Computed values

tetragonal CdFe4P4S in I4/mmm, no. 139 by r2SCAN (remark: doubtful: it includes the strain energy of another functional's geometry) => energy of formation 0.26 eV per atom
orthorhombic hafnium zirconium vanadium nitride (Hf2ZrVN4) in Pmm2, no. 25 by r2SCAN (remark: doubtful: it includes the strain energy of another functional's geometry) => energy of formation -1.76 eV per atom
trigonal GeSSe in P3m1, no. 156 by PBE+D3(BJ) => energy of formation -0.24 eV per atom
trigonal InGa2BN4 in P3m1, no. 156 by PBE (remark: doubtful: it includes the strain energy of another functional's geometry) => energy of formation -0.24 eV per atom
B2 TiAu by LDA (remark: doubtful) => energy of formation -0.38 eV per atom
rhombohedral cadmium zinc telluride (CdZnTe2) in R3m, no. 160 by PET-OMAD-S (machine-learned potential) => energy of formation -0.37 eV per atom
tetragonal zirconium titanate in I-4m2, no. 119 by LDA => energy of formation -3.58 eV per atom [expt.: ZrTiO4 (orthorhombic alpha-PbO2 type, disordered, Pbcn): formation enthalpy = -2015 kJ/mol (powder, 298 K, oxide-melt solution calorimetry with tabulated oxide enthalpies)]
orthorhombic Si4C3Ge in Amm2, no. 38 by SCAN => energy of formation 0.18 eV per atom
hexagonal intermetallic Au2Bi in P63/mmc, no. 194 by r2SCAN => energy of formation 0.17 eV per atom
BaCaIrO4 in I4mm by PBE (remark: doubtful: it includes the strain energy of another functional's geometry) => energy of formation -1.87 eV per atom
rhombohedral scandium indium nitride (Sc4InN5) in R-3m, no. 166 by PET-MAD-S 1.6 (machine-learned potential) => energy of formation -1.77 eV per atom
InBP2 in P-4m2 by PET-OMat-S (machine-learned potential) => energy of formation 0.05 eV per atom